Formula  Space group  System  experiment  Functional  Remark  Result
ThSiS4  I41/a  (100) surface  -  DFT-PBEsol  -  γ_surf 0.42 J m-2
forsterite (Mg2SiO4)  Pnma  -  optical gap = 8.4 eV (optical absorption and reflectivity)  TASK  -  computed bandgap energy 7.43 eV
CsYSc2Te4  No. 166  (10-14) facet  -  DFT-r2SCAN  -  γ_surf 0.42 J m-2
TaWMoAl  Pmmm  -  -  DFT-r2SCAN  -  density 12.74 g/cm^3; E_compound − E_competing phases 46 meV/atom; energy of cohesion 6.48 eV atom⁻¹; total DOS at the Fermi energy 0.36 per eV per atom
CuBe2P2N5  C2221  -  -  DFT-r2SCAN  -  cell volume per atom 8.5 Å^3/atom
Pr2AlO3N  No. 107  -  -  DFT-r2SCAN  4f moments left out  magnetization M 0.00 μB/atom
Ni5CuP4  I-4m2  (001) surface, sites: 1  -  RPA, on RPBE's structures  -  H adsorption energy (RPA) -0.46 eV; S adsorption energy (RPA) -0.42 eV; ΔΔE_ads(H − S) at the RPA level -0.03 eV
Li2SrO2  No. 164  -  -  an estimate of Ce³⁺'s light (r2SCAN+U ΔSCF and a learned potential's force constants)  -  estimated Stokes shift of the Ce³⁺ emission 0.32 eV; est. emission FWHM per band (Ce³⁺ doublet, 300 K) 232 meV
TlPa3O8  No. 194  -  -  r2SCAN+rVV10  -  modulus of rigidity 50 GPa; Young's modulus E 131 GPa
Tl3BiSe3  R3m  (10-11) surface  -  DFT-r2SCAN  -  γ_surf 0.15 J m-2
CdIn3GeN5  P21  (10-1) surface  -  DFT-r2SCAN  -  γ_surf 1.48 J m-2
CsBa7Ir12O38  No. 146  -  -  DFT-r2SCAN  -  cell volume per atom 14.6 Å^3/atom
Zr8Si2C7  No. 164  (0001) facet  -  DFT-r2SCAN  -  work function φ 5.03 eV
Ti4PbC3  No. 166  -  -  DFT-r2SCAN  -  modulus of rigidity 121 GPa; Young's modulus E 295 GPa
Mg8MoSn7Sb15Te  P1  (111) surface  -  DFT-r2SCAN  -  γ_surf 0.49 J m-2
Y5Ta2N5  I4/mmm  -  -  DFT-r2SCAN  -  cell volume per atom 15.5 Å^3/atom
Tm3AlO6  No. 36  -  -  a fit to the RPA's screening (on r2SCAN's bands)  -  range-separation parameter of the model dielectric function 1.42 Å⁻¹
CaNiO3  R-3  -  -  r2SCAN+U+rVV10  -  formation energy per atom -1.73 eV atom⁻¹
CaMgW2N4  No. 164  -  -  r2SCAN+rVV10  -  formation energy per atom -1.15 eV atom⁻¹
Ba4Sb2O  Pcca  -  -  SCAN  -  magnetization M 0.00 μB/atom
Al12C3N8  No. 160  -  -  DFT-HSE06  -  computed bandgap energy 0.89 eV
Ba8Bi2O11  No. 14  -  -  DFT-r2SCAN  -  cell volume per atom 20.3 Å^3/atom
Cs2GeCl4  No. 12  -  -  r2SCAN+rVV10  -  self-trapped hole level depth 2.57 eV; self-trapping energy E_ST of a hole 1.12 eV
L21 Rh2TiSn  -  -  -  DFT-r2SCAN  the magnetic order is undecided  largest site-resolved magnetic moment 0.35 μB; magnetization 0.18 T; absolute value of the spin polarization at E_F 2 %; lowest energy among non-FM spin configurations, referenced to FM 3 meV per magnetic atom